Simulation summary

crystal, space group, case, measured, theory, remark, result
NaMoNi4Cu2, I-4m2, -, -, DFT (r2SCAN), -, bulk elastic modulus 55 GPa
cubic Mn16 Nb15 V1, "Fm-3m, no. 225", -, -, DFT (r2SCAN), -, E_form 0.03 eV/atom
cubic Si1 Te2, "I2_13, no. 199", -, -, r2SCAN+rVV10, -, bulk elastic modulus 11 GPa
Cs2Cd3TeS3, Pna21, -, -, r2SCAN+rVV10, -, bulk elastic modulus 25 GPa
triclinic Mg15 N24 Pb1 Sb8, "P1, no. 1", (010)-oriented surface, -, DFT (r2SCAN), -, surface energy 1.05 J m⁻²
cubic Ag3 P6 Sn5, "I-43m, no. 217", -, -, DFT (r2SCAN), -, crystallographic density Dx 5.62 g/cc; energy relative to the most stable decomposition products 19 meV/atom; cohesive energy Ec 3.27 eV/atom
orthorhombic ordered Zr0.5Ti0.5Sn2, "F222, no. 22", -, -, r2SCAN+rVV10, -, E_form -0.35 eV/atom
trigonal C1 Hf2, "P-3m1, no. 164", oxygen dissolved at low concentration, -, DFT (r2SCAN), -, E_sol(O_C) -5.68 eV; ΔH_sol(O on C site) at saturation 0.37 eV; O_C defect relaxation volume ΔV_rel -4.1 Å^3
orthorhombic As6 Be1 Si3 Zn2, "Pna2_1, no. 33", -, -, DD-RSH-CAM with spin-orbit coupling, -, calculated energy by which the lowest direct gap exceeds the band gap with the DD-RSH-CAM functional 0.18 eV
triclinic Al1 Br2 Cl4 Rh1, "P-1, no. 2", -, -, hybrid DFT (HSE06), -, calculated band gap 2.48 eV
monoclinic Hg2 O7 Ta2, "C2/c, no. 15", -, Hg2 O7 Ta2 (Fd-3m): band gap = 1.8 eV (n-type electrode), hybrid DFT (HSE06), -, calculated band gap 2.74 eV
tetragonal H1 N5 Zr4, "I4, no. 79", -, -, DFT (r2SCAN), -, mean atomic volume 11.8 Å3/atom
orthorhombic Ba1 P4 Rh2, "Fddd, no. 70", -, -, DFT (r2SCAN), -, E_form -0.84 eV/atom
orthorhombic O12 Pd2 Th5, "Cmmm, no. 65", -, -, DFT (r2SCAN), -, crystallographic density Dx 9.65 g/cc; energy relative to the most stable decomposition products 79 meV/atom; cohesive energy Ec 7.14 eV/atom
LiPt5Cu3, P-3m1, -, -, DFT (r2SCAN), -, total magnetic moment per atom 0.00 μB/atom
cubic Li1 O3 Re1, "Im-3, no. 204", -, -, DFT (r2SCAN), -, mean atomic volume 10.2 Å3/atom
orthorhombic O4 Rb2 Sn1 Zn1, "C222_1, no. 20", (110)-oriented surface, -, DFT (r2SCAN), -, ionization energy 4.68 eV
tetragonal As1 Cu3 S4, "I-42m, no. 121", (112)-oriented surface, -, r2SCAN+rVV10, -, surface energy 0.52 J m⁻²
hexagonal Hg2 Ir1 Na3 Sn3, "P-62m, no. 189", -, -, DFT (r2SCAN), -, crystallographic density Dx 8.17 g/cc; energy relative to the most stable decomposition products 32 meV/atom; cohesive energy Ec 2.59 eV/atom; Fermi-level density of states 0.42 per eV per atom
orthorhombic Al1 O3 Y1, "Pnma, no. 62", -, "bulk modulus = 192 GPa (GdFeO3-type perovskite, isothermal, from high-pressure compression)", DFT (r2SCAN), -, bulk elastic modulus 210 GPa
rhombohedral Al3 O6 V1, "R-3, no. 148", -, -, "r2SCAN+U, Reuss's bound at 300 K", -, B_Reuss at 300 K at the r2SCAN+U level 238.6 GPa
triclinic Al2 Be13 P28 Si13, "P1, no. 1", (101)-oriented surface, -, DFT (r2SCAN), may be polar, surface energy 1.33 J m⁻²
orthorhombic Ge2 O6 Ti1, "Pmn2_1, no. 31", -, -, DFT (r2SCAN), -, shear modulus of elasticity 138 GPa; modulus of elasticity 349 GPa
triclinic Cs2 O13 S4, "P-1, no. 2", -, -, r2SCAN+rVV10, -, crystallographic density Dx 3.26 g/cc; energy relative to the most stable decomposition products -3 meV/atom; cohesive energy Ec 4.28 eV/atom
Mo2Ni3Si, P63/mmc, -, -, DFT (r2SCAN), the magnetic order is undecided, total magnetic moment per atom 0.00 μB/atom
tetragonal Ga1 In1 N4 Sn1 Zn1, "I-4, no. 82", neutral gallium vacancy, -, DFT (r2SCAN), unsure, vacancy-induced change in total magnetic moment 0.00 Bohr magnetons
monoclinic Ge1 Na2 P2 Sn1, "Pm, no. 6", -, -, r2SCAN+rVV10, -, crystallographic density Dx 3.54 g/cc; cohesive energy Ec 3.17 eV/atom
rhombohedral Hg, "R-3m, no. 166", -, volume = 23.35 Å³/atom (diffraction), DFT (r2SCAN), -, mean atomic volume 27.0 Å3/atom
BaZrP2, R-3m, -, -, DFT (r2SCAN), -, crystallographic density Dx 4.82 g/cc; energy relative to the most stable decomposition products 39 meV/atom; cohesive energy Ec 4.98 eV/atom; Fermi-level density of states 0.12 per eV per atom
monoclinic Br1 Cd2 P1 Se2 Zn2, "Pc, no. 7", substitutional lithium on the zinc site, -, "the study of a defect (r2SCAN+rVV10, against HSE06's band edges, with one trapped carrier's self-interaction removed)", -, impurity formation energy for a Fermi level at the center of the band gap 1.39 eV
hexagonal Ga1 N1, "P6cc, no. 184", -, -, hybrid DFT (HSE06), -, total magnetic moment per atom 0.00 μB/atom
monoclinic Mg10 Sb2 Te7, "C2, no. 5", (10-2)-oriented surface, -, r2SCAN+rVV10, -, surface energy 0.51 J m⁻²